When tetragonal CrAgKO<sub>4</sub> (I-4) is calculated with SCAN0, the calculated bandgap energy is 4.17 eV. When GeO2 (rutile, P42/mnm) is measured, the band gap is 4.6 eV (single crystal, spectroscopic ellipsometry). When monoclinic GeO<sub>2</sub> (germanium dioxide) (P2<sub>1</sub>) is calculated with DD-RSH-CAM, the calculated bandgap energy is 8.14 eV. When MgCu2GeSe4 (I-4) is calculated with N12-SX, the calculated bandgap energy is 1.41 eV. We ran LAK on monoclinic NbAlLu<sub>2</sub>O<sub>7</sub> (Cm) ((001) in-plane biaxial strain of +1.6%, no out-of-plane cell relaxation) and found that its calculated bandgap energy is 4.15 eV. In the lab, unstrained RuAl (Pm-3m) shows a band gap of 0 eV (metallic, no gap). When CsCl-type ruthenium aluminide ((110) plane strained biaxially by -0.8%) is calculated with HISS+SOC, the calculated bandgap energy is 0.00 eV. When rhombohedral MnK<sub>2</sub>GeF<sub>6</sub> (R-3) (120° spin spiral) is calculated with hybrid DFT (HSE06), the calculated bandgap energy is 4.41 eV. We ran r²SCAN+SOC on tetragonal SnCu<sub>2</sub>BaGe (I4mm) ((001) plane strained biaxially by -1.2%) and found that its calculated bandgap energy is 0.00 eV. We ran B3PW91 on Mg4MnSTe4 (I-4) and found that its calculated bandgap energy is 3.22 eV. We ran DFT-PBEsol on rhombohedral Bi<sub>2</sub>CaCu<sub>2</sub>Na<sub>2</sub> (R-3m) and found that its calculated bandgap energy is 0.00 eV. We ran hybrid DFT (HSE06) on CdRuNi2C (P4/mmm) (+1.5% uniaxial strain along [100]) and found that its calculated bandgap energy is 0.00 eV. When trigonal Nb<sub>2</sub>MnS<sub>4</sub>Se<sub>2</sub> (P3m1) (spin-polarized, FM) is calculated with DFT (LDA), the calculated bandgap energy is 0.00 eV. When unstrained RuGe (B20 cubic, P213) is measured, the band gap is 0.15 eV (ceramic, electrical resistivity). We ran DFT-PBEsol on monoclinic RuGe (C2/m) (lattice parameters set to CoGe values) and found that its calculated bandgap energy is 0.00 eV. We ran r²SCAN+SOC on Ni3InSnS2 (R-3m) (+1.5% biaxial strain in the (0001) plane) and found that its calculated bandgap energy is 0.00 eV. When SrCaCu2As2 (P-3m1) is calculated with rSCAN (remark: doubtful: the gap is so narrow that the bands may be crossed or inverted), the calculated bandgap energy is 0.12 eV. We ran DFT (r2SCAN) on tetragonal BiPdRh (P4/nmm) and found that its calculated bandgap energy is 0.00 eV. We ran WC on orthorhombic ordered Hf<sub>0.25</sub>Ti<sub>0.75</sub>Ge (Pmmm) and found that its calculated bandgap energy is 0.00 eV.